Computed values

Compound & Space group & experiment & Functional & Volume [Å³ per atom] \\
\hline
ZnCr2O4 & Fd-3m & volume 10.32 Å³/atom (298 K, diffraction) & rVV10 & 10.6 \\
T′-phase neodymium copper oxide & - & volume 13.45 Å³/atom (20 K, diffraction) & BLYP & 14.5 \\
FeB-type NiY & - & volume 20.34 Å³/atom (diffraction) & r2SCAN+rVV10 & 19.8 \\
InMnCu$_2$ & Fm$\bar{3}$m & volume 14.80 Å³/atom (diffraction) & r²SCAN & 14.7 \\
α-disodium molybdate & - & volume 13.50 Å³/atom (298 K, diffraction) & rev-vdW-DF2 & 13.5 \\
YCl3 & C2/m & volume 31.05 Å³/atom (diffraction) & r²SCAN & 31.9 \\
H4B2O4 & P21/c & volume 8.98 Å³/atom (273 K, diffraction) & PET-OMATPES (a learned potential that was trained on r2SCAN), at its own relaxed structure and not DFT's & 8.7 \\
Ga$_5$Ba$_4$LiSe$_{12}$ & P$\bar{4}$2$_1$c & volume 27.35 Å³/atom (93 K, diffraction) & GGA-PBEsol & 27.1 \\